DFT results

Q: What does GGA-PBE give for CsCr$_2$NSe$_2$ (Pmm2, #25)?
A: The largest atomic moment is 2.06 μB, the magnetisation is 0.00 T and the lead of parallel spins over the best other order is -116 meV per magnetic atom.

Task: estimate the r2SCAN meta-GGA result for Li$_3$BiO$_4$ (I4/mmm, #139).
Answer: net magnetic moment 0.00 μB/atom

Q: What does r2SCAN meta-GGA give for Rb2Tl7Br9 (Amm2)?
A: The formation energy is -1.15 eV/atom.

Task: estimate the rev-vdW-DF2 result for rock salt AgBr (Fm$\bar{3}$m, #225).
Answer: volume 23.9 Å³/atom
When it is measured, the volume is 24.07 Å³/atom (diffraction).